First-principles data

crystal	space group	system	measured	method	remark	result
monoclinic Hg1 S4 Zn3	Pm, no. 6	at 1.5 GPa	-	GGA-PBEsol	doubtful	orientationally averaged electronic relative permittivity εr,∞ 6.853; directionally averaged long-wavelength refractive index 2.618
orthorhombic hafnium oxide	Pbcn, no. 60	-	HfO2 (phase not stated): electronic permittivity 4 (refractive index squared), refractive index 2.08 (at 480 nm)	GGA-PBEsol	-	orientationally averaged electronic relative permittivity εr,∞ 4.792; directionally averaged long-wavelength refractive index 2.189
trigonal Se1 Te3 W2	P3m1, no. 156	-1.6% biaxial strain in the (0001) plane	-	PBE+D3(BJ)	doubtful	orientationally averaged electronic relative permittivity εr,∞ 16.34; directionally averaged long-wavelength refractive index 4.042
trigonal C2 Si1 Ti1	P3m1, no. 156	+1% biaxial strain in the (0001) plane	-	GGA-PBE	doubtful	orientationally averaged electronic relative permittivity εr,∞ 13.62
rhombohedral Ca1 O4 Zn3	R3m, no. 160	-	-	GGA-PBEsol	doubtful	orientationally averaged electronic relative permittivity εr,∞ 4.826; directionally averaged long-wavelength refractive index 2.197
β-cesium chloride	-	-	refractive index 1.534 (at 589 nm, 6-coordinate polymorph); CsCl (Pm-3m): electronic permittivity 2.6 (table mostly at 300 K)	GGA-PBEsol	-	orientationally averaged electronic relative permittivity εr,∞ 2.510; directionally averaged long-wavelength refractive index 1.584; ne − no 0.000
rhombohedral rubidium hexafluoroarsenate	R-3, no. 148	-	-	GGA-PBEsol	-	orientationally averaged electronic relative permittivity εr,∞ 2.003; directionally averaged long-wavelength refractive index 1.415; ne − no 0.015
trigonal Cd1 S2 Zn1	P3m1, no. 156	-3% biaxial strain in the (0001) plane	-	GGA-PBE	doubtful	orientationally averaged electronic relative permittivity εr,∞ 6.166; directionally averaged long-wavelength refractive index 2.483
tetragonal lead tetrafluoride	I4/mmm, no. 139	on the lattice of SnF4	-	PBE+D3(BJ)	-	orientationally averaged electronic relative permittivity εr,∞ 2.983; directionally averaged long-wavelength refractive index 1.727; lowest ω_opt(Γ) (< 0 if imaginary) 19.58 cm^-1
potassium zinc fluoride fluoroperovskite	-	-	electronic permittivity 2.17 (single crystal, infrared reflectivity at room temperature), refractive index 1.53 (at 589 nm)	AM05	-	orientationally averaged electronic relative permittivity εr,∞ 2.363; directionally averaged long-wavelength refractive index 1.537; ne − no 0.000
AlBN2	Pmc21	+3% uniaxial strain along [100]	-	LDA	-	orientationally averaged electronic relative permittivity εr,∞ 4.798; directionally averaged long-wavelength refractive index 2.190
cubic Cl1 Na3 O1	Pm-3m, no. 221	-1% biaxial strain in the (001) plane	-	GGA-PBE	-	orientationally averaged electronic relative permittivity εr,∞ 2.880; directionally averaged long-wavelength refractive index 1.697; ne − no 0.003
orthorhombic C3 O8 Ti1	Cmmm, no. 65	-	-	GGA-PBEsol	doubtful	orientationally averaged electronic relative permittivity εr,∞ 8.800
Sr2H2ClBr	P4mm	-	-	PBE+D2	-	orientationally averaged electronic relative permittivity εr,∞ 3.785; directionally averaged long-wavelength refractive index 1.946; ne − no 0.003
MgSiN2	R3m	+3% biaxial strain in the (0001) plane, other dimensions held	-	GGA-PBE	doubtful	orientationally averaged electronic relative permittivity εr,∞ 5.067
cubic lithium hydride	Fm-3m, no. 225	-	electronic permittivity 3.6 (table mostly at 300 K), refractive index 1.9 (prism indices at 436-589 nm extrapolated to infinite wavelength)	LDA	-	orientationally averaged electronic relative permittivity εr,∞ 4.864; directionally averaged long-wavelength refractive index 2.205; ne − no 0.000